With r²SCAN, we obtain for cesium nitride (CsN<sub>2</sub>) (No. 139) a lowest Γ-point phonon frequency excluding acoustic modes (imaginary reported as negative) of 155.9 cm⁻¹.

With GGA-PBE, we obtain for Lu3NiGa5 (P-62m) (+1% uniaxial strain along [0001]) a volume of 18.6 Å3/atom.

Calculations on hafnium zirconium tungsten fluoride (HfZr<sub>2</sub>WF<sub>12</sub>) (No. 166) with PET-OMat-S (machine-learned potential) (remark: doubtful: it relaxed to a cell whose proportions differ from the given one's by over 8%) yield a volume of 18.8 Å3/atom.

Calculations on Cs2SiCl2F4 (I4/mmm) with vdW-DF-C09 yield an electron effective mass m* of 0.57 m0.

Calculations on ZrTi2N3 (Immm) with GGA-PBE yield a density of states within about 0.2 eV of the Fermi energy of 0.430 states/eV per atom.

Calculations on intermetallic CuAl<sub>5</sub> (No. 164) with EAM (force field) yield a lowest Γ-point phonon frequency excluding acoustic modes (imaginary reported as negative) of 25.88 cm⁻¹.

Calculations on SrTi2ZrO6 (R32) with r²SCAN (remark: doubtful: it includes the strain energy of another functional's geometry) yield a ΔH<sub>f</sub> of -3.21 eV per atom.

In the lab, LaFeO3 (Pnma) shows an ordered moment of 4 μB (for Fe, 290 K, neutron powder diffraction). With GGA-PBE, we obtain for rhombohedral lanthanum orthoferrite a density of states within about 0.2 eV of the Fermi energy of 0.543 states/eV per atom and a maximum site-projected spin moment of 2.692 μ_B.

With rVV10, we obtain for GePbC<sub>2</sub> (No. 187) a lowest Γ-point phonon frequency excluding acoustic modes (imaginary reported as negative) of -264.4 cm⁻¹.

With GGA-PBEsol, we obtain for neighborite (sodium magnesium fluoride) (uniaxially strained by +3% along [100]) (remark: doubtful) a hole eff. mass (directional harmonic avg.) of 6.817 m0.

With MACE-MPA-0 (machine-learned potential), we obtain for calcium palladium arsenide (CaPd<sub>2</sub>As<sub>2</sub>) (No. 139) a volume of 19.4 Å3/atom.

With LDA, we obtain for Se (P3121) (+3% biaxial strain in the (0001) plane, other dimensions held) a strain-induced change in total energy of 5.723 meV per atom and an average in-plane stress (σ<sub>xx</sub> + σ<sub>yy</sub>)/2 (tensile > 0) of 1.630 GPa.

Calculations on PdNiGeSi (P21/m) with GGA-PBEsol yield a ΔH<sub>f</sub> of -0.51 eV per atom.

Calculations on SnSiO<sub>4</sub> (No. 65) ((001) in-plane biaxial strain of -0.5%) with LDA yield a strain-induced change in total energy of 0.675 meV per atom and an average in-plane stress (σ<sub>xx</sub> + σ<sub>yy</sub>)/2 (tensile > 0) of -2.272 GPa.

With r²SCAN, we obtain for intermetallic NiCuAl<sub>2</sub> (No. 123) a density of states within about 0.2 eV of the Fermi energy of 0.211 states/eV per atom and a ⟨v<sub>F</sub>⟩ of 9.663 10⁵ m/s.

Calculations on KYHf2O6 (Amm2) with HSEsol yield a theoretical bandgap of 5.47 eV.

With HSE06@PBE, we obtain for BaPbZr2O6 (Amm2) a theoretical lowest direct bandgap of 5.167 eV.

Measurements on NaNbO3 (Pbcm) find a formation enthalpy of -1315.9 kJ/mol (298 K). With WC, we obtain for sodium niobium oxide (NaNbO<sub>3</sub>) (No. 99) (remark: doubtful: it includes the strain energy of another functional's geometry) a ΔH<sub>f</sub> of -2.53 eV per atom.

With MACE-MPA-0 (machine-learned potential), we obtain for barium titanium niobium oxide (Ba<sub>2</sub>TiNbO<sub>6</sub>) (No. 123) a bulk modulus of 158 GPa.

Calculations on intermetallic CoAl<sub>2</sub> (No. 164) (FM state) with GGA-PBE yield a theoretical bandgap of 0.00 eV.

Calculations on lithium hydrogen sulfide (LiHS) (No. 26) with GGA-PBEsol yield a lowest Γ-point phonon frequency excluding acoustic modes (imaginary reported as negative) of 42.03 cm⁻¹, a mean high-frequency relative permittivity of 3.284 and an orientationally averaged refractive index in the long-wavelength limit of 1.812.

With r²SCAN, we obtain for In<sub>2</sub>AsSb (No. 115) (at 4.5 GPa) a volume of 29.5 Å3/atom.

Calculations on L12 Ni3Fe (Pm-3m) (+2.4% biaxial strain in the (001) plane) with GGA-PBEsol yield a theoretical bandgap of 0.00 eV.

With GGA-PBEsol, we obtain for antiperovskite GaCr<sub>3</sub>N (No. 221) a volume of 10.8 Å3/atom.

When AgAlO2 (P63/mmc) is measured, the volume is 11.09 Å³/atom (diffraction). Calculations on AgAlO2 (P3m1) with MACE-MPA-0 (machine-learned potential) yield a volume of 12.8 Å3/atom.

With GGA-PBE, we obtain for SnSi6C7 (I-4m2) (+2% biaxial strain in the (001) plane) a volume of 11.5 Å3/atom.

With GGA-PBE, we obtain for Hg<sub>2</sub>Pb<sub>2</sub>S<sub>3</sub>Se (No. 160) a hole eff. mass (directional harmonic avg.) of 0.682 m0.

With GGA-PBEsol, we obtain for HfTiTe4 (P-4m2) a theoretical bandgap of 0.00 eV.

With GGA-PBEsol, we obtain for Ta2O5 (Cmmm) (-2% biaxial strain in the (100) plane) a strain-induced change in total energy of 17.94 meV per atom and an average in-plane stress (σ<sub>xx</sub> + σ<sub>yy</sub>)/2 (tensile > 0) of -10.25 GPa.

Calculations on GeSi<sub>7</sub> (No. 156) with GFN1-xTB (tight binding) yield a lowest Γ-point phonon frequency excluding acoustic modes (imaginary reported as negative) of 64.87 cm⁻¹.

With PBE+D3(BJ), we obtain for HfSSe (No. 156) ((0001) in-plane biaxial strain of +3%) a lattice parameter a of 3.770 angstrom, a c lattice constant of 5.835 angstrom, a mass density of 6.695 g/cm^3, an average nearest-neighbor distance of 2.606 angstrom, a shortest Hf–neighbor distance in the first coordination shell of 2.562 angstrom and a maximum distance from Hf to its first-shell neighbors of 2.695 angstrom.

Experiment gives unstrained BaTiO3 (Pm-3m) a band gap of 3.41 eV (thermal gap from high-temperature equilibrium conductivity (above 600 C), conductivity minimum vs PO2). Calculations on cubic perovskite BTO ((001) in-plane biaxial strain of -1.2%) with HSE yield a theoretical bandgap of 2.99 eV.